Computed values

| crystal | symmetry | case | method | remark | result | experimental value |
|---|---|---|---|---|---|---|
| TiFe₃Co₂ | Cmmm, orthorhombic | (100) facet, 8.0 Å film | AM05 | doubtful: it includes the strain energy of another functional's geometry | surface formation energy 2.81 J/m2 | - |
| BeZnO₂ | I-42d, tetragonal | - | DFT (PBEsol) | - | volume per atom 9.0 Å^3/atom | - |
| Hf₂SSe₂Te | Pm, monoclinic | 2D sheet, 2 layers | r²SCAN+D3(BJ) | - | ionization energy 5.21 eV | - |
| HfReSi | P-62m, hexagonal | - | BLYP | - | density of states N(E) averaged over approximately E_F ± 0.4 eV 0.294 states/eV per atom | - |
| B20 PdAl | - | (001) facet, 7.4 Å film | DFT (PBEsol) | - | E_vac − E_F 4.51 eV | - |
| B1 zirconium mononitride | - | (001) facet, 15.9 Å film | DFT (PBEsol) | - | mean nearest-neighbour distance 2.233 Å; film thickness t from the outermost nuclear positions 13.74 Å; shortest interatomic distance d_min 2.142 Å | - |
| IrCu | P-6m2, hexagonal | (11-20) facet, 8.0 Å film | DFT (PBEsol) | - | surface formation energy 2.50 J/m2 | - |
| ZrGeTe₄ | Cmc2₁, orthorhombic | Ge(Zr)⁰, 36-atom cell | hybrid DFT (HSE06) | doubtful | theoretical largest spacing between adjacent energy levels near the Fermi level 0.381 eV | undoped ZrGeTe4 (Cmc21): band gap 0.5 eV (photoresponse onset) |
| Na2Ta2S5O | I4/mmm | - | DFT (PBE) | - | theoretical VBM–CBM gap 0.00 eV | - |
| GaAlAs₂ | R3m, rhombohedral | (11-20) facet, 8.0 Å film | DFT (r2SCAN) | - | ionization energy 5.43 eV | - |
| Hf2Te3S3 | - | sheet | DFT (r2SCAN) | - | density of states N(E) averaged over approximately E_F ± 0.4 eV 0.163 states/eV per atom | - |
| zinc-blende GaP | F-43m | - | DFT-LDA | - | theoretical direct band gap 1.605 eV | smallest direct gap 2.78 eV (zincblende, 300 K) |
| CuO | P42/mmc | (101) surface, 7.7 Å film | DFT (PBEsol) | doubtful: it includes the strain energy of another functional's geometry | surface formation energy 0.81 J/m2 | - |
| CdHgZnTe₃ | Imm2, orthorhombic | (010) facet, 4.5 Å film | DFT (PBEsol) | - | CBM depth below vacuum 3.56 eV | - |
| ZrSi2-type hafnium digermanide | - | Hᵢ⁰, 30-atom cell | DFT (PBEsol) | - | maximum host-atom displacement 0.169 Å | - |
| Li₂ZnSi₃ | P3m1, trigonal | (11-20) facet, 8.1 Å film | DFT (PBEsol) | - | density of states N(E) averaged over approximately E_F ± 0.2 eV 0.267 states/eV per atom | - |
| Mn2SeTe | P4mm | sheet, 2 layers | rev-vdW-DF2 | - | density of states N(E) averaged over approximately E_F ± 0.2 eV 0.653 states/eV per atom; spin polarization near the Fermi level 45.49 %; maximum local spin moment 1.571 μ_B | - |
| Li4NH | I41/a | (001) surface, 7.4 Å film | DFT (r2SCAN) | - | surface formation energy 0.87 J/m2 | - |
| TiMoP₂ | Imm2, orthorhombic | (010) facet, 5.0 Å film | SevenNet-l3i5 (machine-learned potential) | - | surface formation energy 2.07 J/m2 | - |
| Ta₂Sn₂Se₇S | - | 2D sheet | SevenNet-0 (machine-learned potential) | - | formation enthalpy -0.62 eV atom⁻¹ | - |
| ZrHf₅C₆ | C2/m, monoclinic | - | DFT (PBE) | - | density of states N(E) averaged over approximately E_F ± 0.4 eV 0.149 states/eV per atom | - |
| vacancy-ordered double perovskite Rb₂TeBr₆ | Fm-3m | potassium-for-rubidium substitution, 1 in 8 | HSE06@PBE | - | theoretical largest spacing between adjacent energy levels near the Fermi level 2.654 eV; theoretical energy gap between occupied and unoccupied states 2.654 eV | undoped Rb2TeBr6 (Fm-3m): optical gap 2.07 eV (powder, UV-visible absorption edge) |
| IrCo₆ | C2/m, monoclinic | (100) facet, 4.1 Å film | DFT (PBE) | - | density of states N(E) averaged over approximately E_F ± 0.2 eV 1.004 states/eV per atom; spin polarization near the Fermi level -58.02 %; maximum local spin moment 1.810 μ_B | - |
| Co₉Pd₅ | P3m1, trigonal | - | MACE-MPA-0 (machine-learned potential) | - | elastic constant C44 61.35 GPa | - |
| MgZnF₄ | I4₁md, tetragonal | - | DFT (PBEsol) | - | volume per atom 11.3 Å^3/atom | - |
| NbMo₂TaS₈ | P-6m2, hexagonal | Hᵢ⁰, 36-atom cell, from the pure elements | DFT (r2SCAN) | doubtful: it includes the strain energy of another functional's geometry | defect formation energy -0.45 eV | - |
| InGaAsBi | R3m, rhombohedral | - | DFT (PBEsol) | - | length of lattice vector a 4.392 Å; c-axis lattice parameter 21.48 Å; crystal density 6.503 g/cm3; mean nearest-neighbour distance 2.573 Å; Bi–neighbour distance averaged over the 4 closest atoms 2.760 Å | - |
| greenockite (cadmium sulphide) | - | V(Cd)⁰, 36-atom cell | DFT (PBE) | doubtful: the moment doesn't fit the electron count, so bands are partly filled on this k-mesh | net spin magnetisation per cell 1.248 μ_B; maximum local spin moment 0.155 μ_B | - |
| PdNiSi₂ | - | (010)-oriented film, about 11 Å thick (on the ordered crystal's own axes) | DFT (PBE) | - | E_vac − E_F 4.69 eV | - |
| MgSnBi2 | R3m | Sb substituting for Sn, 1 in 7 | DFT (PBE) | - | density of states N(E) averaged over approximately E_F ± 0.4 eV 0.266 states/eV per atom | - |
| Co₃PdSi₄ | R3, rhombohedral | Co(Pd)⁰, 32-atom cell | DFT-LDA | - | density of states N(E) averaged over approximately E_F ± 0.4 eV 0.334 states/eV per atom | - |
| C16 Zr₂Fe | - | - | MACE-MPA-0 (machine-learned potential) | - | volume per atom 18.5 Å^3/atom | volume 19.01 Å³/atom (diffraction) |